First-principles data

Formula & Symmetry & System & Functional & E_vac − E_VBM [eV] & observed \\
\hline
cubic perovskite O3SrTi(1 1 0) surface & - & top layer half a plane of O, then SrTiO, from the bulk band edges & r2SCAN & 6.38 & O3SrTi (cubic perovskite, Pm-3m): ionisation energy 7.5 eV ((001) face, photoelectron spectroscopy) \\
Ba4C4F2MgN8(0 0 1) surface & P21/c & top layer BaN2, then C, from the bulk band edges & r2SCAN & 4.43 & - \\
MgIn2F4 & C2/c & (010) surface, ending in 2 In over 2 F and MgF2, from the bulk band edges & r2SCAN & 4.43 & - \\
Br4KTl(0 1 0) surface & Pnna & top layer half a plane of K, then Br, from the bulk band edges & HSE06 & 6.78 & - \\
Cd4SeTe3(0 1 0) surface & Pmm2 & top layer CdTe, then CdTe and CdSe, from the bulk band edges & HSE06 & 5.71 & - \\
CuBe2GaSe4 & I-42m & (001) surface, ending in half a plane of Be over 2 Se, from the bulk band edges & r2SCAN & 5.12 & - \\
Ba2Mg12Sn7(11-20) surface & P-3 & top layer Mg, then Sn, from the bulk band edges & HSE06 & 3.60 & - \\
Cu2Ga2STe3(2 0 -1) surface & C2 & top layer Te, then Ga, from the bulk band edges & HSE06 & 5.22 & - \\
CdNaO4V(1 1 0) surface & Cmcm & top layer half a plane of Cd, then O, from the bulk band edges & r2SCAN & 6.47 & - \\
CdCu2GeS2Se2(0 1 0) surface & Fmm2 & top layer half a plane of Cu, then Se, from the bulk band edges & HSE06 & 5.91 & - \\
CoMnO8P2(0 1 0) surface & P21/m & top layer 2 O, then CoMnP2O4, from the bulk band edges & r2SCAN+U & 8.17 & - \\
Bi2Ca2O2S3(2 0 -1) surface & C2/m & top layer S, then Bi, from the bulk band edges & r2SCAN & 5.08 & - \\
Ba2HfO6Sn(1 0 0) surface & Fm-3m & top layer Ba2O2, then HfSnO4, from the bulk band edges & r2SCAN & 4.06 & - \\
N4SSr8(3 1 1) surface & F-43m & top layer half a plane of Sr, then N, 2 Sr, Sr and Sr, from the bulk band edges & HSE06 & 2.44 & - \\
F2O3Te2(1 -1 0) surface & P-1 & top layer O, then O and TeF, from the bulk band edges & r2SCAN+rVV10 & 6.69 & - \\
Ir2S3 & Pbcn & (100) surface, ending in S over Ir, from the bulk band edges & HSE06 & 5.59 & - \\
TlCrO3 & Pnma & (010) surface, ending in TlO over O, from the bulk band edges & r2SCAN+U & 4.97 & - \\
Pb3O4 & Pbam & (110) surface, ending in O over 2 Pb, from the bulk band edges & r2SCAN & 5.27 & - \\
Ge4S6Si(1 0 0) surface & Cc & top layer S, then Ge, from the bulk band edges & r2SCAN+rVV10 & 5.70 & - \\
BaCuO6Se2(1 0 0) surface & C2/c & top layer O, then Se, from the bulk band edges & r2SCAN & 5.86 & - \\
CCaN2(01-12) surface & R-3m & top layer N, then CaC, from the bulk band edges & r2SCAN & 4.93 & - \\
S2Sb2Se(10-14) surface & R-3m & top layer Sb, then S, from the bulk band edges & HSE06 & 5.02 & - \\
BaRe2O8·H2O(0 0 1) surface & P-1 & top layer O, then O, O and Re, from the bulk band edges & r2SCAN & 7.80 & - \\
delta-GeMn2O4(0 1 0) surface & - & top layer O, then Mn, from the bulk band edges & HSE06 & 5.37 & - \\